DFT (PBEsol) predicts that B<sub>3</sub>Al<sub>5</sub>N<sub>8</sub> [Pm] has a directional harmonic mean hole mass ⟨1/m<sub>h</sub>*⟩⁻¹ of 0.925 m_0, a Hill shear modulus of 133.3 GPa, a VRH Young's modulus of 337.3 GPa, a Poisson's ratio (Voigt–Reuss–Hill average) of 0.265 and a Vickers hardness H<sub>V</sub> from an empirical formula of 20.13 GPa.
DFT (PBEsol) predicts that TaW<sub>2</sub>CN<sub>2</sub> [Amm2] (in the VW<sub>2</sub>CN<sub>2</sub> lattice) has an average nearest-neighbor distance of 2.130 angstrom and a mean distance d<sub>avg</sub> of the 6 nearest atoms from the Ta site of 2.172 angstrom.
PET-MAD-S 1.6+D3(BJ) (machine-learned potential) predicts that S [P3<sub>2</sub>21] (+3% strain along the [1-100] axis, no transverse cell relaxation) has a lowest zone-center optical phonon frequency (negative if imaginary) of 110.6 1/cm.
DFT (PBE) predicts that NbMnB [Fmmm] has an electronic DOS in a window of about ±0.2 eV centered on the Fermi energy of 0.757 states/eV per atom, a degree of spin polarisation around E<sub>F</sub> of 12.98 % and a largest local magnetic moment (spin contribution) of 1.043 μB.
LAK gives SbBN<sub>2</sub> [P3m1] a theoretical energy gap of 0.00 eV.
BLYP gives Pd<sub>5</sub>IrGeSi<sub>2</sub> [Amm2] an electronic DOS in a window of about ±0.2 eV centered on the Fermi energy of 0.360 states/eV per atom.
HSE06@PBE predicts that layered LiNbO<sub>2</sub> (ε<sub>biax</sub> = +0.5% in the (0001) plane) has a theoretical energy gap of 2.33 eV.
DFT (PBEsol) gives Pb<sub>3</sub>F<sub>5</sub>I [Cmc2<sub>1</sub>] (sheared by +3.6% between the [010] and [100] axes) (remark: doubtful) an average electron effective mass of 0.82 m_0.
PET-OMat-S (machine-learned potential) predicts that TiPdSi [F-43m] has a Hill shear modulus of 60.93 GPa, a VRH Young's modulus of 161.3 GPa, an elastic modulus C<sub>11</sub> of 208.7 GPa, an elastic modulus C<sub>12</sub> of 124.3 GPa, an elastic modulus C<sub>44</sub> of 77.94 GPa and a Poisson's ratio (Voigt–Reuss–Hill average) of 0.324.
PET-OMAD-S (machine-learned potential) predicts that CdZnSSe [P3m1] has a mean atomic volume of 23.5 Å³/atom.
GW (G0W0 from PBEsol) predicts that MgZn3O4 [P3m1] (-1.6% biaxial strain in the (0001) plane) has a theoretical energy gap of 2.50 eV. When MgZn3O4 (alloy, P63mc) is measured, the band gap is 3.83 eV (film, optical absorption).
PET-MAD-S 1.6 (machine-learned potential) predicts that Ga<sub>4</sub>SeS<sub>3</sub> [Pm] (remark: doubtful: it relaxed to a cell whose proportions differ from the given one's by over 8%; without LO-TO splitting) has a highest-frequency Γ mode without LO–TO splitting of 393 1/cm.
DFT (PBEsol) predicts that monoclinic WO3 [P21/c] (+3.6% shear strain between [010] and [100]) (remark: doubtful: the cells may differ in a second way, such as a distortion that only some of them made, so their differences needn't come from the stated change) has a directional harmonic mean hole mass ⟨1/m<sub>h</sub>*⟩⁻¹ of 1.787 m_0, an energy difference ΔE with respect to the unstrained lattice of 4.702 meV/atom and a shear stress σ<sub>s</sub> of 2.083 GPa.
PET-OMat-S (machine-learned potential) predicts that L12 NbZn<sub>3</sub> (remark: without LO-TO splitting) has a highest-frequency Γ mode without LO–TO splitting of 234 1/cm.
DFT (PBE) gives B1 CaTe a total (electronic + ionic) dielectric constant of 13.0.
DFT (r2SCAN) predicts that CoPd [R-3m] (P = 3 GPa) has a magnetization M of 1.10 μB/atom. Experimentally, CoPd (alloy, Fm-3m) at ambient pressure has a saturation moment per atom of 1.165 μB (magnetic induction).
DFT (PBEsol) predicts that Sc<sub>3</sub>TaO<sub>7</sub> [C222<sub>1</sub>] (ε<sub>biax</sub> = +1.6% in the (010) plane) has a directional harmonic mean hole mass ⟨1/m<sub>h</sub>*⟩⁻¹ of 1.525 m_0, an energy difference ΔE with respect to the unstrained lattice of 5.519 meV/atom and a mean in-plane stress σ<sub>∥</sub> (positive = tensile) of 5.015 GPa.
DFT (PBEsol) gives SnSi<sub>3</sub>O<sub>8</sub> [Immm] (remark: without LO-TO splitting) a highest-frequency Γ mode without LO–TO splitting of 912 1/cm.
GFN1-xTB (tight binding) gives In7AlN8 [Pm] (-1% biaxial strain in the (001) plane) a mean atomic volume of 16.5 Å³/atom.
MACE-MPA-0 (machine-learned potential) predicts that BaCaCr<sub>2</sub>O<sub>6</sub> [P4/mmm] (ε<sub>biax</sub> = -2% in the (001) plane) (remark: not the ground state) has an energy difference ΔE with respect to the unstrained lattice of 7.113 meV/atom and a mean in-plane stress σ<sub>∥</sub> (positive = tensile) of -4.799 GPa.
DFT (PBE) gives WMo<sub>2</sub> [Fmmm] (-2% axial strain in the [010] direction) a mean atomic volume of 15.8 Å³/atom.
PBE+U predicts that NbV2O6 [P-3m1] (on the lattice of NbZr2O6) has a degree of spin polarisation around E<sub>F</sub> of 81.76 % and a largest local magnetic moment (spin contribution) of 1.847 μB.
DFT (r2SCAN) gives SrPbTi<sub>2</sub>O<sub>6</sub> [P4/mmm] (ε<sub>biax</sub> = -1% in the (001) plane) a theoretical energy gap of 2.32 eV. Experimentally, Pb0.5Sr0.5TiO3 (alloy) has an optical gap of 3.55 eV (film).
revPBE predicts that VNbN<sub>2</sub> [P3m1] (P = 1.5 GPa) has an electronic DOS in a window of about ±0.2 eV centered on the Fermi energy of 0.541 states/eV per atom and an average Fermi velocity of 2.656 10⁵ m/s.
PET-OMat-S+D3(BJ) (machine-learned potential) predicts that Hg<sub>5</sub>SeTe<sub>4</sub> [I-4] has an elastic modulus C<sub>44</sub> of 19.97 GPa.
DFT (PBE) predicts that Mg<sub>2</sub>AuAg [Fm-3m] (remark: doubtful; without LO-TO splitting) has a highest-frequency Γ mode without LO–TO splitting of 248 1/cm.
DFT (LDA) gives rock-salt AgCl [Fm-3m] (+2% biaxial strain in the (001) plane) an energy difference ΔE with respect to the unstrained lattice of 3.646 meV/atom and a mean in-plane stress σ<sub>∥</sub> (positive = tensile) of 1.497 GPa.
vdW-DF-cx predicts that V<sub>5</sub>B<sub>2</sub>Si T2 phase (+2% axial strain in the [110] direction) has an electronic DOS in a window of about ±0.4 eV centered on the Fermi energy of 0.482 states/eV per atom.
PBE+D3(BJ) gives AuBr [P4<sub>2</sub>/ncm] (remark: without LO-TO splitting) a highest-frequency Γ mode without LO–TO splitting of 240 1/cm.
SevenNet-l3i5 (machine-learned potential) predicts that ZnGeCSe [I2<sub>1</sub>2<sub>1</sub>2<sub>1</sub>] (ε<sub>biax</sub> = +1.5% in the (100) plane) has a mean atomic volume of 17.8 Å³/atom.
PBE+D3 predicts that KAu<sub>3</sub>S<sub>2</sub> [C2/m] has an average electron effective mass of 0.38 m_0.
HSE03 predicts that SrPbTiSnO<sub>6</sub> [Pmm2] (ε<sub>biax</sub> = +3% in the (001) plane) has a theoretical energy gap of 3.70 eV.